Simulation summary

r2SCAN predicts that Y6Si3Te2S (C2/m) has a volume of 25.8 Å³ per atom.
r2SCAN predicts that Ta6O (C2/m) has a lowest optical phonon at the zone centre (negative if imaginary) of 98.67 cm⁻¹.
PBEsol gives Sr3Ga2S6 (I4/mmm) a lowest optical phonon at the zone centre (negative if imaginary) of 38.56 cm⁻¹.
HSE06+D3(BJ) gives GeSn2S6 (R-3) a calculated band gap of 2.02 eV.
optPBE-vdW gives NaPS (P21/m) a mean electron mass of 0.37 electron masses.
PBEsol predicts that LaNiO4 (P-1) has a density of states within about 0.2 eV of the Fermi level of 0.520 states/eV per atom, a spin polarisation near the Fermi level of -78.67 % and a largest spin moment on one atom of 0.517 μB.
HSEsol predicts that ScAlB4 (P6/mmm) (SL with (m, n) = (1, 1)) has a calculated band gap of 0.00 eV.
PET-MAD-S 1.6 (machine-learned potential) predicts that ScTaAu8 (P4/m) has a bulk modulus of 131 GPa.
r2SCAN predicts that ZrWS4 (P2/m) has a density of states within about 0.2 eV of the Fermi level of 0.526 states/eV per atom.
r2SCAN predicts that TaMo2S5Se (P3m1) has a density of states within about 0.2 eV of the Fermi level of 0.266 states/eV per atom.
PBEsol on HSE06 bands+SOC predicts that MgZn2O3 (P3m1) (+1.5% biaxial strain in the (0001) plane) has an electron mobility at 300 K (mean over directions) of 270.8 cm²/(V s), an electron mobility at 300 K (in the strained plane, on average) of 277.1 cm²/(V s) and an electron mobility at 300 K (normal to the strained plane) of 258.1 cm²/(V s).
r2SCAN predicts that Cu2Ag (Cmcm) has a density of states within about 0.2 eV of the Fermi level of 0.306 states/eV per atom, a Drude plasma energy (mean over directions) of 8.444 eV and a resistivity times mean free path, ρλ (mean over directions) of 7.825 10⁻¹⁶ Ω m².
PBEsol gives LiAg3Ge2O6 (P21) an elastic Debye temperature of 258.9 K.
HSE06 gives Ba4MgCdBi4 (Cm) a calculated band gap of 0.66 eV.
PBEsol gives YInF6 (Fm-3m) a shear modulus (Hill average) of 32.32 GPa, a Young's modulus (Hill average) of 85.98 GPa, an elastic constant C11 of 216.1 GPa, an elastic constant C12 of 18.37 GPa and an elastic constant C44 of 11.70 GPa.
HSE06 gives YAuSSe (Cmm2) a volume of 22.8 Å³ per atom.
r2SCAN+rVV10+SOC predicts that Ag3IrAu2 (P4/mmm) has a density of states within about 0.2 eV of the Fermi level of 0.511 states/eV per atom.
PET-OMAD-S (machine-learned potential) predicts that La2PSe (R-3m) (remark: without LO-TO splitting) has a top optical phonon of 246 cm⁻¹.
r2SCAN predicts that Zr2S3Se (P-3m1) (remark: doubtful: it includes the strain energy of another functional's geometry) has an energy of formation of -1.76 eV per atom.
PBEsol gives Sc6Cu4AlIn (I4/mmm) a volume of 17.8 Å³ per atom.
Experiment gives HgSe (F-43m) a volume of 27.98 Å³/atom (diffraction). PBEsol predicts that zinc-blende HgSe (F-43m) has a volume of 28.8 Å³ per atom.
WC predicts that YNi2P2 (P-3m1) (on the lattice of ScNi2P2) has a density of states within about 0.2 eV of the Fermi level of 0.681 states/eV per atom.
PBEsol gives Ta3WAs4 (C2) a lowest optical phonon at the zone centre (negative if imaginary) of 100.9 cm⁻¹.
PET-OMat-S (machine-learned potential) gives NaAlNH (P63mc) (remark: without LO-TO splitting) a top optical phonon of 1646 cm⁻¹.
LAK gives SnHfO3 (R3m) a mean electron mass of 0.41 electron masses.
M06-SX gives Ba2AlNbO6 (Fm-3m) (+1% axial strain in the [111] direction) a calculated band gap of 5.03 eV.
PBEsol gives CuBC4N4 (P-43m) (-1.5% axial strain in the [001] direction) a static permittivity of 3.4.
SevenNet-0 (machine-learned potential) predicts that Cs4OBrI (I4mm) has a lowest optical phonon at the zone centre (negative if imaginary) of 17.62 cm⁻¹.
r2SCAN gives LiAsF6 (R-3) a volume of 11.2 Å³ per atom.
r2SCAN gives Zr3Ti3SiAs2 (P-62m) a lattice constant a of 6.960 Å, a lattice constant c of 3.779 Å, a density of 6.235 g/cm³ and a mean distance to the nearest neighbour of 2.666 Å.
r2SCAN predicts that TiIrCuGa (F-43m) has an energy of formation of -0.56 eV per atom.
PBEsol predicts that Zr3PdAl3Si2 (P-62m) has a density of 5.722 g/cm³, a mean distance to the nearest neighbour of 2.630 Å, a lattice constant a of 6.681 Å, a lattice constant c of 3.883 Å and a mean distance from the Pd site to its 9 nearest neighbours of 2.639 Å.